Calculated properties

ScInO₃ (space group No. 161), (112̄0) surface, film thickness 10.8 Å; LDA; calculated band gap E_g: 2.05 eV
Mo2Te3S (space group Cm), sheet, 1 layer; LDA; calculated lowest direct bandgap: 1.168 eV
BaSrTiSnO₆ (space group No. 216); PBE+U; electron band mass: 0.49 m₀
FeCoNi (space group No. 44), (100) surface, film thickness 6.0 Å; LDA (remark: doubtful); N(E) within ~0.2 eV of E_F: 1.173 states/eV per atom; spin polarization near E_F: -59.45 %
MgCd₅S₃Se₃ (space group No. 156), neutral point defect Vac_Cd (site 5 of 5), supercell of 36 atoms; WC (remark: doubtful: the moment doesn't fit the electron count, so bands are partly filled on this k-mesh); total magnetic moment per cell: 1.442 μ_B; maximum site-projected spin moment: 0.174 μ_B
cubic perovskite potassium manganese fluoride; GGA-PBE; B_0: 61 GPa [experimental value: bulk modulus = 64.89 GPa (perovskite, single crystal, 298 K, adiabatic, ultrasonic pulse)]
NiSnAs₂ (space group No. 160), (112̄0) surface, film thickness 6.0 Å; PET-OMat-S (machine-learned potential); E_surf: 0.50 J/m2
ilmenite-type ZnSnO3 (space group R-3); LDA; calculated largest eigenvalue gap in the neighborhood of the Fermi level: 1.287 eV; calculated E_LUMO − E_HOMO: 1.287 eV [experimental value: optical gap = 3.7 eV (at an unstated temperature, by optical absorption)]
GeSi₃ (space group No. 187), point defect P_Si (site 1 of 3), 1-in-24 replacement; PET-MAD-S 1.6 (machine-learned potential); substitution energy: 0.00 eV
HfZrTiN₃ (space group No. 44), (010) surface, film thickness 4.5 Å; LDA (remark: doubtful: it includes the strain energy of another functional's geometry); E_surf: 1.97 J/m2
PdSeS (space group No. 29), (100) surface, film thickness 5.8 Å; GGA-PBEsol; ionisation energy: 5.38 eV
BiSbSe3 (space group Pnma), (100) surface, 5.8 Å film; GGA-PBE; E_vac − E_CBM: 4.48 eV
TiSiO4 (space group C2/m), neutral O vacancy (next to 3 Si), 36-atom cell, from the pure elements; r²SCAN; ΔE_f: 3.63 eV
GaAl₂Sb₃, (112̄0)-cut slab, ~9 Å slab cut parallel to the {110} planes of the cubic parent structure; GGA-PBEsol; lattice parameter a: 7.535 Å; lattice constant b: 10.65 Å; nearest-neighbor distance averaged over all atoms: 2.652 Å; thickness excluding van der Waals radii: 7.164 Å
Pd2Au3, (100) film, about 8 Å thick ({211} on the underlying cubic axes), with Ag for the outermost Pd; GGA-PBEsol; electron work function: 4.61 eV
ZrSnS2Se2, Cl substituting for Se in a sheet, 12.5% Cl; GGA-PBE; N(E) within ~0.4 eV of E_F: 0.126 states/eV per atom
WTiS2Te2 (space group P-6m2); PBE+D3(BJ); lattice parameter a: 3.260 Å; lattice parameter c: 13.42 Å
lithium tin trichloride (LiSnCl₃) (space group No. 161), neutral point defect Liᵢ, supercell of 30 atoms; mBJ (remark: doubtful); calculated largest eigenvalue gap in the neighborhood of the Fermi level: 1.430 eV; calculated E_LUMO − E_HOMO: 1.349 eV
ZnCd₃O₄ (space group No. 215); r²SCAN (remark: doubtful: it includes the strain energy of another functional's geometry); formation enthalpy: -1.24 eV atom⁻¹
ScIn₂AlN₄, (010)-cut slab, slab thickness of about 8 Å, surface indexed in the ordered cell; HSEsol; ionisation energy: 5.60 eV
LaTaO4 (space group I-4m2), (100) surface, 10.0 Å film; GGA-PBEsol; E_surf: 0.62 J/m2
Hf₅C₂N₃ (space group No. 166); PET-MAD-S 1.6 (machine-learned potential); B_0: 219 GPa
As₄S₂OSe₃, ultrathin sheet; GGA-PBE; calculated band gap E_g: 1.01 eV
LaOI (space group P4/nmm), sheet, 1 layer; revPBE+D3(BJ); ionisation energy: 6.48 eV
BiInSe3 (space group R3m), sheet, 1 layer; PBE+D3(BJ) (remark: doubtful); E_vac − E_CBM: 4.57 eV
CoNiGeSi (space group P21/m), (010) surface, 9.7 Å film; GGA-PBE; E_surf: 1.73 J/m2
WMoS₄ (space group No. 187), point defect Bi_W, 1-in-4 replacement; PBE+D3(BJ); lattice parameter a: 3.258 Å; lattice parameter c: 11.92 Å; mean dopant-site bond length (CN = 6): 2.620 Å; volume change per atom: 5.326 %
calcium chloride (CaCl₂) (space group No. 225), (111) surface, film thickness 15.3 Å; SCAN; ionisation energy: 7.69 eV
Si₃Ge₃N₈ (space group No. 5); PBE+D2; calculated band gap E_g: 2.98 eV
Be₂Mg₂ZnO₅ (space group No. 44); GGA-PBEsol; average distance from Mg to its 4 nearest neighbors: 1.950 Å
Cs2PdHgI6 (space group I4/mmm); SevenNet-0 (machine-learned potential); highest Γ-point phonon frequency of the simulation cell: 169.4 cm-1
In₃Al₃P₃SbAs₂ (space group No. 157); GGA-PBE; average volume per atom: 25.8 Å^3/atom